First-principles data

HfNb2N (space group P4/nmm) by PET-OMat-S (machine-learned potential) (remark: without LO-TO splitting) -> highest Γ-point phonon frequency 518 cm⁻¹
MgLa2TiO6 (space group R-3) by LDA+U (remark: without LO-TO splitting) -> highest Γ-point phonon frequency 740 cm⁻¹ [lab value: MgLa2TiO6 (P21/c): highest zone-centre phonon 722.2 cm⁻¹ (powder, Raman)]
Al4PAs2Sb (space group R3m) by GFN1-xTB (tight binding) (remark: without LO-TO splitting) -> highest Γ-point phonon frequency 456 cm⁻¹
Pb2SiGe3 (space group P3m1) by HSE06 (remark: without LO-TO splitting) -> highest Γ-point phonon frequency 330 cm⁻¹
Pb4MgS5 (space group R-3m), at 2 GPa by PBEsol (remark: without LO-TO splitting) -> highest Γ-point phonon frequency 285 cm⁻¹
RuPdAs (space group P4/nmm) by PET-MAD-S 1.6 (machine-learned potential) (remark: without LO-TO splitting) -> highest Γ-point phonon frequency 296 cm⁻¹
GaAlPAs (space group R3m), -2% uniaxial strain along [0001] by GFN1-xTB (tight binding) (remark: without LO-TO splitting) -> highest Γ-point phonon frequency 403 cm⁻¹
Zn2GeSiN4 (space group I-42m) by r2SCAN (remark: without LO-TO splitting) -> highest Γ-point phonon frequency 788 cm⁻¹
RbMgSb (space group P4/nmm), at 1.5 GPa by LDA (remark: without LO-TO splitting) -> highest Γ-point phonon frequency 274 cm⁻¹
BaAuSn (space group P-6m2) by HSE06 (remark: without LO-TO splitting) -> highest Γ-point phonon frequency 127 cm⁻¹
Mn2FeAl (space group P4/mmm) by HSE06 (remark: doubtful: it relaxed to a cell whose proportions differ from the given one's by over 8%; without LO-TO splitting) -> highest Γ-point phonon frequency 299 cm⁻¹
gamma-InSe (space group R3m) by HSE06+D3 (remark: without LO-TO splitting) -> highest Γ-point phonon frequency 230 cm⁻¹ [lab value: highest zone-centre phonon 227 cm⁻¹ (gamma (layered), Raman)]